{"compound": "monoclinic Ba2 O7 Si2 Zn1", "space_group": "No. 15", "method": "r2SCAN+U", "formation energy from the elements [eV atom⁻¹]": -3.08}
{"compound": "orthorhombic Mg3 Ni1 Rh2", "space_group": "No. 65", "method": "DFT-PBEsol", "formation energy from the elements [eV atom⁻¹]": -0.31}
{"compound": "LiMgIn", "space_group": "Cmcm", "method": "DFT-r2SCAN", "formation energy from the elements [eV atom⁻¹]": -0.23}
{"compound": "orthorhombic Ni2 O5 Sr3", "space_group": "No. 71", "method": "DFT-r2SCAN", "formation energy from the elements [eV atom⁻¹]": -2.24}
{"compound": "L12 LaPd3", "space_group": "No. 221", "method": "DFT-r2SCAN", "formation energy from the elements [eV atom⁻¹]": -0.82}
{"compound": "orthorhombic ordered Ga0.25Al0.75N", "space_group": "No. 31", "method": "DFT-r2SCAN", "formation energy from the elements [eV atom⁻¹]": -1.39}
{"compound": "orthorhombic La1 Sr1 Zn10", "space_group": "No. 47", "method": "DFT-r2SCAN", "formation energy from the elements [eV atom⁻¹]": -0.29}
{"compound": "cubic Co4 Ga3 Ge1", "space_group": "No. 229", "method": "DFT-r2SCAN", "formation energy from the elements [eV atom⁻¹]": -0.12}
{"compound": "orthorhombic O4 Sn1 Ti1", "space_group": "No. 65", "system": "nonmagnetic calculation", "method": "DFT-r2SCAN", "formation energy from the elements [eV atom⁻¹]": -2.57}
{"compound": "rhombohedral Ca4 Ni1 O6", "space_group": "No. 167", "method": "DFT-r2SCAN", "formation energy from the elements [eV atom⁻¹]": -2.64}
{"compound": "monoclinic CaMoO4 (calcium molybdate)", "space_group": "No. 12", "measured": "CaMoO4 (I41/a): formation enthalpy -1545 kJ/mol, or -2.668 eV/atom (298.15 K, solution calorimetry and solubility)", "method": "DFT-HSE06", "formation energy from the elements [eV atom⁻¹]": -2.52}
{"compound": "tetragonal B2 La3 N3 Ni2", "space_group": "No. 139", "method": "DFT-r2SCAN", "formation energy from the elements [eV atom⁻¹]": -1.15}
{"compound": "hexagonal Al6 Fe1 Ge2", "space_group": "No. 189", "method": "DFT-r2SCAN", "formation energy from the elements [eV atom⁻¹]": -0.02}
{"compound": "hexagonal Ca1 Ga1 Ge1", "space_group": "No. 194", "method": "rev-vdW-DF2", "formation energy from the elements [eV atom⁻¹]": -0.58}
{"compound": "hexagonal Al1 Ir1 Y1", "space_group": "No. 189", "method": "DFT-r2SCAN", "formation energy from the elements [eV atom⁻¹]": -0.97}
{"compound": "monoclinic Ba2 Nd3 Te6", "space_group": "No. 12", "method": "r2SCAN+rVV10", "formation energy from the elements [eV atom⁻¹]": -1.85}
{"compound": "Zr2NiAs", "space_group": "P21/m", "method": "r2SCAN+rVV10", "formation energy from the elements [eV atom⁻¹]": -0.95}
{"compound": "trigonal As1 Sc4 Te3", "space_group": "No. 164", "method": "r2SCAN+rVV10", "formation energy from the elements [eV atom⁻¹]": -1.46}
{"compound": "tetragonal Hf4 N4 Ti1", "space_group": "No. 87", "method": "DFT-PBEsol", "formation energy from the elements [eV atom⁻¹]": -1.71}
{"compound": "Ce3Th4O14", "space_group": "C2/m", "method": "DFT-r2SCAN", "formation energy from the elements [eV atom⁻¹]": -3.98}
{"compound": "TaRu2", "space_group": "Pnma", "method": "DFT-r2SCAN", "formation energy from the elements [eV atom⁻¹]": -0.32}
{"compound": "Ag2CuAsS4", "space_group": "I-4", "method": "DFT-HSE06", "formation energy from the elements [eV atom⁻¹]": -0.21}
{"compound": "NaCl-type yttrium monocarbide", "method": "DFT-r2SCAN", "formation energy from the elements [eV atom⁻¹]": -0.08}
{"compound": "fcc nickel", "system": "nonmagnetic calculation", "method": "r2SCAN+rVV10", "formation energy from the elements [eV atom⁻¹]": 0.12}